[r²SCAN] bismuth titanium oxide Bi12TiO20 [I23]: atomic volume = 16.2 Å³/atom [experimental value: volume 16.09 Å³/atom (293 K, diffraction)]
[r2SCAN+D4] Zn3P2S8 [P-4n2]: atomic volume = 21.0 Å³/atom [experimental value: volume 21.31 Å³/atom (diffraction)]